crystal & symmetry & system & method & remark & result & lab value \\
\hline
SrNiGe & #129 & - & DFT-PBEsol & - & C33 26.10 GPa; C44 24.30 GPa; free-carrier plasma energy averaged over all directions 3.938 eV; Drude ħω_p (ab-plane component) 4.457 eV; direction-averaged ρλ 13.04 10⁻¹⁶ Ω m²; ρλ figure of merit for basal-plane transport 10.05 10⁻¹⁶ Ω m² & - \\
tiemannite (HgSe) & - & +2% biaxial strain in (110), no Poisson relaxation & PBEsol+D3 & without LO-TO splitting & maximum zone-center phonon frequency (no LO-TO splitting) 127 1/cm & unstrained HgSe (F-43m): highest zone-centre phonon 133 cm⁻¹ (90 K, Raman scattering) \\